{"compound": "VSb3Se8", "space_group": "R-3m", "method": "vdW-DF", "remark": "doubtful: it includes the strain energy of another functional's geometry", "ΔEf [eV atom⁻¹]": -0.22}
{"compound": "Zr2ZnN", "space_group": "Cmcm", "method": "DFT (PBEsol)", "lowest q = 0 optical phonon frequency ν_opt (minus sign if imaginary) [cm-1]": 103.9}
{"compound": "V3BC3", "space_group": "Imm2", "method": "optB88-vdW", "calculated band-gap energy [eV]": 0.00}
{"compound": "hexagonal Gd2O3", "space_group": "P-3m1", "system": "+1.5% biaxial strain in the (10-10) plane", "method": "SOGGA11", "cell volume per atom [Å^3/atom]": 14.6, "observed": "unstrained Gd2O3 (Ia-3): volume = 15.80 Å³/atom (293 K, diffraction)"}
{"compound": "K2HfBr5I", "space_group": "I4mm", "system": "on the lattice of Tl2HfBr5I", "method": "r2SCAN+rVV10", "onset energy of strong light absorption (abs. coeff. 10/μm) [eV]": 3.374, "reflectance at 589 nm [%]": 12.47, "n(589 nm)": 2.092, "extinction coefficient k at 589 nm": 0.000, "n(193 nm)": 2.046, "extinction coefficient k at 193 nm": 0.556}
{"compound": "wurtzite InSb", "method": "MS-PBEl", "calculated band-gap energy [eV]": 0.00, "observed": "InSb (sphalerite, F-43m): band gap = 0.18 eV (at Γ)"}
{"compound": "Zr2SiC", "space_group": "P63/mmc", "system": "+1% biaxial strain in the (0001) plane, other dimensions held", "method": "r2SCAN-L", "calculated band-gap energy [eV]": 0.00}
{"compound": "TiAg", "space_group": "P4/mmm", "method": "DFT (r2SCAN)", "density of states within about 0.2 eV of the Fermi energy [states/eV per atom]": 1.210, "mean carrier speed at the Fermi energy [10⁵ m/s]": 3.959, "elastic stiffness coefficient c11 [GPa]": 126.2, "elastic stiffness coefficient c12 [GPa]": 133.0, "elastic stiffness coefficient c13 [GPa]": 97.10, "elastic stiffness coefficient c33 [GPa]": 177.5}
{"compound": "Cu2ZnSnS3Se", "space_group": "Cc", "system": "+3% biaxial strain in the (001) plane, other dimensions held", "method": "SG4", "density of states within about 0.4 eV of the Fermi energy [states/eV per atom]": 0.334, "strain energy Es [meV per atom]": 16.03, "average in-plane normal stress (+ tensile, − compressive) [GPa]": 4.089}
{"compound": "BaAu2AlSn", "space_group": "P4/nmm", "system": "at 1.5 GPa", "method": "DFT (r2SCAN)", "dilatation ΔV/V [%]": -2.066}
{"compound": "MgIn2S4", "space_group": "P63mc", "system": "+0.5% uniaxial strain along [1-100]", "method": "rev-vdW-DF2", "calculated band-gap energy [eV]": 0.46}
{"compound": "CdPb5O6", "system": "two-dimensional (2D) nanosheet, on the lattice of CdSn5O6", "method": "hybrid DFT (HSE06)", "remark": "doubtful", "ionization potential [eV]": 5.16}
{"compound": "BaNiO2", "space_group": "Cmcm", "system": "+0.8% biaxial strain in the (100) plane", "method": "DFT (r2SCAN)", "remark": "doubtful", "reciprocal of the direction-averaged inverse hole effective mass [m₀]": 1.341}
{"compound": "Ga5NPAs3", "space_group": "P1", "system": "P1 order with 45% unlike pairs", "method": "hybrid DFT (HSE06)", "density [g/cm3]": 5.244, "mean NN distance [angstrom]": 2.239, "cell length a [angstrom]": 6.602, "b-axis lattice constant [angstrom]": 7.657, "unit-cell parameter c [angstrom]": 8.478}
{"compound": "TaW2S4Se2", "space_group": "P3m1", "method": "DFT (LDA)", "density of states within about 0.2 eV of the Fermi energy [states/eV per atom]": 0.306}
{"compound": "Ba2ZrO2Se2", "space_group": "I4/mmm", "method": "SevenNet-0 (machine-learned potential)", "lowest q = 0 optical phonon frequency ν_opt (minus sign if imaginary) [cm-1]": -212.3}